At the WC level, wurtzite beryllium telluride (ε_biax = -1.5% in the (0001) plane) shows a theoretical band gap of 1.93 eV. As measured, unstrained BeTe (zincblende, F-43m) has a band gap of 2.7 eV.
According to PBE0@PBE, Hf3ZrO8 in No. 111 (ε_biax = +0.5% in the (001) plane) has a theoretical band gap of 7.05 eV.
At the HSE level, TiSi2O6 in No. 5 shows a theoretical band gap of 6.03 eV.
At the LDA level, NiAs2 in Fm-3m shows a theoretical band gap of 0.00 eV. In the lab, NiAs2 (β, rammelsbergite, marcasite type, Pnnm) shows a band gap of 0.05 eV (ceramic, approximate thermal gap from 400-500 K data, sintered sample, resistivity versus temperature).
According to GGA-PBEsol, Mg2HfGeO6 in No. 146 (pressurized to 4 GPa) has a theoretical band gap of 4.62 eV.
According to r²SCAN, Pb2ZrHfO6 in No. 25 has a theoretical band gap of 2.63 eV.
According to HSE06@PBE, Na2As2SnS6 in No. 147 has a theoretical band gap of 1.66 eV.
At the RPBE level, Al4AsSb3 in No. 8 shows a theoretical band gap of 0.90 eV.
At the vdW-DF-cx level, Sn in P63/mmc (+0.8% biaxial strain in the (11-20) plane) shows a theoretical band gap of 0.00 eV. Experiment gives unstrained Sn (Fd-3m) a band gap of 0 eV (at an unstated temperature).
According to PBE0@PBE, zinc monoselenide (ZnSe) (pressurized to 3 GPa) has a theoretical band gap of 3.08 eV. Experimentally, ZnSe (F-43m) at ambient pressure has a band gap of 2.58 eV (298 K, direct).
According to GGA-PBE, TiGeO4 in No. 31 (cell parameters taken from SnGeO4) has a theoretical band gap of 1.40 eV.
At the optB86b-vdW level, MoCr2Si6 in No. 21 (+1% biaxial strain in (010), no Poisson relaxation) shows a theoretical band gap of 0.24 eV.